Calculated properties

According to LDA, tetragonal Ga3P2As (No. 119) has a lattice constant a of 3.861 Å, a lattice constant c of 16.37 Å, a density of 4.708 g/cm³, a mean distance to the nearest neighbour of 2.354 Å and a shortest distance between two atoms of 2.344 Å. According to PBE, As-site Si (Si_As) in cubic AlAs (substitution level 1/16) has a lattice constant a of 5.735 Å, a mean distance from the doped site to its 4 nearest neighbours of 2.440 Å and a change in volume per atom of 0.091 %. At the PBEsol level, Cd-site Ag (Ag_Cd) in tetragonal Cu2CdSiSe4 (No. 82) (substitution level 1/4) shows a lattice constant a of 5.576 Å, a lattice constant c of 11.29 Å, a mean distance from the doped site to its 4 nearest neighbours of 2.564 Å and a change in volume per atom of -0.723 %. According to PBE, L1₁-ordered PtCu has a lattice constant a of 2.736 Å and a lattice constant c of 12.96 Å. Experimentally, PtCu (R-3m) has a = 2.7, c = 12.9 Å (L1_1 (rhombohedral, ordered)). At the PBE level, P substituting for As in Ag3AsO4 (P-43n) (1 in 4) shows a lattice constant a of 6.200 Å, a mean distance from the doped site to its 4 nearest neighbours of 1.570 Å and a change in volume per atom of -1.514 %. At the PBEsol level, Te substituting for Sb in zinc-blende GaSb (F-43m) (1 in 16) shows a lattice constant a of 6.139 Å, a mean distance from the doped site to its 4 nearest neighbours of 2.750 Å and a change in volume per atom of 1.306 %. At the PBEsol level, tetragonal Zn3SeTe2 (No. 119) shows a lattice constant a of 4.202 Å and a lattice constant c of 17.70 Å. At the PBEsol level, a (001) film of Co (about 9 Å thick) shows a lattice constant a of 2.458 Å and a mean distance to the nearest neighbour of 2.415 Å. At the PBEsol level, Ti-site Fe (Fe_Ti) (site 1 of 2) in tetragonal ordered Ba0.5Sr0.5TiO3 (No. 99) (substitution level 1/8) shows a lattice constant a of 3.923 Å, a lattice constant c of 7.892 Å, a mean distance from the doped site to its 6 nearest neighbours of 1.916 Å and a change in volume per atom of -1.299 %. At the PBEsol level, Ba-site Sr (Sr_Ba) (7-fold site) in orthorhombic Ba3AlAs3 (No. 64) (substitution level 1/12) shows a lattice constant a of 19.67 Å, a lattice constant b of 6.795 Å, a lattice constant c of 13.17 Å, a mean distance from the doped site to its 7 nearest neighbours of 3.351 Å and a change in volume per atom of -0.906 %. At the r2SCAN level, Al-site Ga (Ga_Al) in cubic WAl12 (No. 204) (substitution level 1/24) shows a lattice constant a of 7.531 Å, a mean distance from the doped site to its 11 nearest neighbours of 2.818 Å and a change in volume per atom of -0.041 %. According to PBEsol, rhombohedral Ti3AlO6 (No. 146) has a lattice constant a of 4.991 Å and a lattice constant c of 13.66 Å. At the LDA level, Pb-site Ag (Ag_Pb) in rhombohedral PbSnSe2 (No. 166) (substitution level 1/7) shows a lattice constant a of 4.187 Å, a lattice constant c of 20.61 Å, a mean distance from the doped site to its 6 nearest neighbours of 2.871 Å and a change in volume per atom of -1.978 %. At the PBE level, KLaTi2O6 (I-42m) shows a lattice constant a of 5.532 Å, a lattice constant c of 7.937 Å, a density of 5.055 g/cm³, a mean distance to the nearest neighbour of 2.104 Å and a shortest distance between two atoms of 1.979 Å. According to PBE, As substituting for Ge in zinc-blende SiGe (F-43m) (3.7% As) has a lattice constant a of 5.617 Å, a mean distance from the doped site to its 4 nearest neighbours of 2.474 Å and a change in volume per atom of 0.207 %. According to PBEsol, Au-site Mg (Mg_Au) (next to 2 Ag, 6 Au and 4 Pd) in monoclinic PdAu2Ag (No. 10) (12.5% Mg doping) has a lattice constant a of 4.862 Å, a lattice constant b of 2.862 Å, a lattice constant c of 4.899 Å, a mean distance from the doped site to its 12 nearest neighbours of 2.827 Å and a change in volume per atom of -0.228 %. According to r2SCAN, tetragonal ordered PbS0.5Se0.5 (No. 129) has a lattice constant a of 4.298 Å, a lattice constant c of 12.18 Å, a density of 7.758 g/cm³, a mean distance to the nearest neighbour of 2.992 Å and a shortest distance between two atoms of 2.961 Å. According to PBEsol, tetragonal ordered Hf0.5Zr0.5SiO4 (No. 82) has a lattice constant a of 4.728 Å and a lattice constant c of 10.44 Å. At the PBEsol level, HfMoN2 (P-6m2) shows a lattice constant a of 3.606 Å, a lattice constant c of 4.382 Å, a density of 10.18 g/cm³, a mean distance to the nearest neighbour of 2.082 Å and a shortest distance between two atoms of 2.082 Å. At the PBE level, In-site Zn (Zn_In) (site 6 of 6) in monoclinic In6P5Sb (No. 6) (substitution level 1/12) shows a lattice constant a of 7.413 Å, a lattice constant b of 4.197 Å, a lattice constant c of 10.52 Å, a mean distance from the doped site to its 4 nearest neighbours of 2.442 Å and a change in volume per atom of -2.550 %. At the r2SCAN level, triclinic ordered Ge0.1875Si0.8125 (No. 1) shows a lattice constant a of 7.752 Å, a lattice constant b of 7.753 Å and a lattice constant c of 12.83 Å. At the PBEsol level, I substituting for Se in K4SeTe (R-3m) (14.3% I) shows a lattice constant a of 5.601 Å, a lattice constant c of 27.29 Å, a mean distance from the doped site to its 8 nearest neighbours of 3.620 Å and a change in volume per atom of 2.901 %. At the PBEsol level, Ga-site Si (Si_Ga) in α-GaN (12.5% Si doping) shows a lattice constant a of 3.175 Å, a lattice constant c of 5.196 Å, a mean distance from the doped site to its 4 nearest neighbours of 1.794 Å and a change in volume per atom of -0.344 %. According to PBEsol, L10 NiFe (P4/mmm) has a lattice constant a of 2.473 Å, a lattice constant c of 3.523 Å, a density of 8.825 g/cm³, a mean distance to the nearest neighbour of 2.473 Å and a shortest distance between two atoms of 2.473 Å. As measured, NiFe (P4/mmm) has a = 2.533, c = 3.582 Å (tetrataenite, tetraauricupride type, primitive tetragonal cell, Z=1). As measured, NiFe (tetrataenite, P4/mmm) has a density of 8.28 g/cm³. According to PBEsol, monoclinic LiAsSe2 (No. 12) has a lattice constant a of 7.657 Å, a lattice constant b of 7.671 Å, a lattice constant c of 5.581 Å, a density of 4.866 g/cm³, a mean distance to the nearest neighbour of 2.492 Å and a mean distance from As to its 3 nearest neighbours of 2.502 Å. According to PBE+D3(BJ), InTe (R3m) has a lattice constant a of 4.324 Å, a lattice constant c of 26.07 Å, a density of 5.721 g/cm³, a mean distance to the nearest neighbour of 2.825 Å and a mean spacing of the layers of 8.691 Å. As measured, InTe (tetragonal, I4/mcm) has a density of 6.29 g/cm³. At the PBE level, triclinic ordered Cd0.75Zn0.25S0.5Se0.5 (No. 1) shows a lattice constant a of 4.176 Å, a lattice constant b of 7.287 Å and a lattice constant c of 7.300 Å. At the PBEsol level, O-site N (N_O) in delafossite CuInO2 (substitution level 1/14) shows a lattice constant a of 3.295 Å, a lattice constant c of 17.32 Å, a mean distance from the doped site to its nearest neighbour of 1.787 Å and a change in volume per atom of 0.302 %. At the PBE+D3(BJ) level, Bi substituting for Te in In3GaTeSe3 (P3m1) (1 in 4) shows a lattice constant a of 4.006 Å, a lattice constant c of 16.95 Å, a mean distance from the doped site to its 3 nearest neighbours of 2.927 Å and a change in volume per atom of -0.589 %. At the PBEsol level, O-site N (N_O) (next to 3 Mg and 3 Zn) in monoclinic ordered Mg0.5Zn0.5O (No. 12) (substitution level 1/16) shows a lattice constant a of 9.974 Å, a lattice constant b of 3.007 Å, a lattice constant c of 5.188 Å, a mean distance from the doped site to its 6 nearest neighbours of 2.107 Å and a change in volume per atom of 0.339 %. At the PBEsol level, B substituting for Si in SiGe3O8 (C2) (1 in 4) shows a lattice constant a of 6.988 Å, a lattice constant b of 6.995 Å, a lattice constant c of 7.019 Å, a mean distance from the doped site to its 4 nearest neighbours of 1.465 Å and a change in volume per atom of -2.983 %. According to PBE, delafossite PdCoO2 (R-3m) has a lattice constant a of 2.861 Å and a lattice constant c of 17.84 Å. Measurements on it find a = 2.83, c = 17.73 Å (3R delafossite, 300 K).